Comparing methods with experiment: volume

SiBr3 (C2/m). Calculations give 31.38 Å³/atom with CHGNet 0.3.0+D3(BJ) (machine-learned potential), 30.57 Å³/atom with LDA, 33.73 Å³/atom with SevenNet-l3i5+D3(BJ) (machine-learned potential), 33.54 Å³/atom with r2SCAN+D3(BJ), 33.05 Å³/atom with r2SCAN+rVV10, 33.06 Å³/atom with rev-vdW-DF2 and 34.13 Å³/atom with r2SCAN+D4. In the lab it is 33.76 Å³/atom (173 K, diffraction).

CeDyS3 (Pnma). Calculations give 22.89 Å³/atom with r2SCAN. In the lab it is 22.15 Å³/atom (diffraction).

NdPdTl (P-62m). Calculations give 23.54 Å³/atom with r2SCAN. Measurements give 22.92 Å³/atom (diffraction).

Sr2ZnReO6 (I4/m). Calculations give 12.75 Å³/atom with PBE, 12.35 Å³/atom with PBEsol, 12.86 Å³/atom with SevenNet-l3i5 (machine-learned potential) and 12.4 Å³/atom with r2SCAN. Measurements give 12.46 Å³/atom (diffraction).

PrMg12 (I4/mmm). Calculations give 23.84 Å³/atom with r2SCAN. Experiment gives 24.59 Å³/atom (diffraction).

Pr4N2Se3 (C2/c). Calculations give 24.81 Å³/atom with r2SCAN. Measurements give 24.10 Å³/atom (diffraction).

Bi2B8O15 (P21). Calculations give 12.05 Å³/atom with r2SCAN. Experiment gives 11.91 Å³/atom (293 K, diffraction).

Sr2CuO2Br (R-3m). Calculations give 21.69 Å³/atom with PBEsol, 20.83 Å³/atom with LDA, 21.69 Å³/atom with PET-OMAD-S (machine-learned potential), 22.83 Å³/atom with PBE, 22.38 Å³/atom with HSE06, 22.27 Å³/atom with r2SCAN, 21.98 Å³/atom with MACE-MPA-0+D3(BJ) (machine-learned potential) and 22.16 Å³/atom with optB88-vdW. In the lab it is 22.21 Å³/atom (diffraction).